First-principles data

## In2AlGaS2Te2 [C2]
GGA-PBEsol results
atomic volume: 27 Å3/atom

## Zn2Cd3S4Te [I-4m2]
GGA-PBEsol results
heat of formation: -0.6 eV/atom

## Ge5Si7 [P3m1], neutral Si-site vacancy (site 6 of 7), supercell size: 36 atoms
DFT-LDA results
calculated HOMO-LUMO gap: 0.000 eV

## monoclinic KO3Cl [P2_1/m]
optB86b-vdW results
calculated bandgap: 5.5 eV
measured: band gap 8.0 eV (reflection and photoemission yield spectra)

## SnPtS2Se2 [P-3m1], neutral interstitial S, vs. pure elements, 24 atoms/cell
DFT-LDA results
remark: doubtful: it includes the strain energy of another functional's geometry
energy of formation: 1.3 eV

## calcium zinc fluoride CaZnF4 [I4_1/a]
HSE06@PBE results
calculated minimum direct band gap: 7.728 eV

## Ga2AsSb, (11-20) film, about 8 Å thick ({110} on the underlying cubic axes), with N for the outermost As
HSEsol results
calculated minimum direct band gap: 0.647 eV

## TiNi2AuZn2 [P4mm], (110) surface, 8.4 Å film
revPBE results
magnetization M: 0.0 μ_B/atom

## cubic Laves phase MgZn2, Ag replacing Zn, 1/16 substitution
GGA-PBE results
lattice parameter a: 7.403 Å
average distance from the dopant site to its 6 nearest neighbors: 2.670 Å
volumetric strain based on volume per atom: 0.757 %

## hexagonal close-packed Pd
DFT-LDA results
N(E) within ~0.2 eV of E_F: 2.294 states/eV per atom
mean Fermi velocity ⟨v_F⟩: 2.365 10⁵ m/s

## indium aluminum oxide InAlO3 [R32]
MACE-MPA-0 (machine-learned potential) results
G_H: 86.38 GPa
VRH-averaged elastic modulus E: 224.4 GPa
elastic modulus C11: 331.6 GPa
elastic modulus C12: 156.4 GPa
elastic modulus C13: 109.3 GPa
elastic modulus C33: 277.4 GPa

## MgZn5S3Se3 [P3m1], neutral Zn-site vacancy (site 4 of 5), vs. pure elements, 36 atoms/cell
GGA-PBEsol results
energy of formation: 3.5 eV

## magnesium zinc oxide MgZn2O3 [P3m1], N replacing O (next to 3 Mg and 1 Zn), 1/12 substitution
mBJ results
calculated largest eigenvalue gap in the neighborhood of the Fermi level: 2.344 eV
calculated HOMO-LUMO gap: 0.000 eV
measured: MgZn2O3 (alloy, P63mc): band gap 3.99 eV (film, optical transmission)

## ordered ZnSe0.5S0.25Te0.25 [Pmm2]
GGA-PBE results
atomic volume: 24 Å3/atom

## Co-Rh-Al compound CoRhAl [P3m1], (11-20) face, 5.4 Å thin film
SevenNet-0 (machine-learned potential) results
γ_surf: 1.6 J m-2

## Ta, (110) film, ~14 Å thick, outermost Ta replaced by Ti
r2SCAN meta-GGA results
calculated bandgap: 0.0 eV